DFT results

Formula, Symmetry, System, observed, Theory, Result
Ge3C, P3m1, -, -, PBE+D3(BJ), volume 17.5 Å³/atom
ordered Ge0.25Si0.75O2, P3m1, -, -, DFT (LDA), formation energy -2.78 eV/atom
wurtzite CdS, P63mc, -, band gap 2.42 eV (hexagonal), WC, theoretical smallest direct gap 1.067 eV
D022 TiAl3, I4/mmm, -, -, MACE-MPA-0 (machine-learned potential), volume 15.6 Å³/atom
zinc-blende aluminium phosphide, F-43m, "biaxially strained by +1% in the (110) plane, cell otherwise fixed", "unstrained AlP (zincblende, F-43m): smallest direct gap 3.63 eV (4 K, optical)", DFT-PBEsol, theoretical smallest direct gap 2.932 eV
L12 NbIr3, -, -, volume 14.75 Å³/atom (diffraction), r2SCAN+rVV10, volume 14.7 Å³/atom
InGa3Al2N6, R3, biaxially strained by +3% in the (0001) plane, -, PET-OMAD-S (machine-learned potential), "energy relative to the unstrained cell 23.67 meV/atom; mean in-plane stress, positive in tension 10.26 GPa"
TiO, P-6m2, -, "TiO (phase not stated): formation enthalpy -520 kJ/mol, or -2.69 eV/atom", DFT-PBE, formation energy -2.52 eV/atom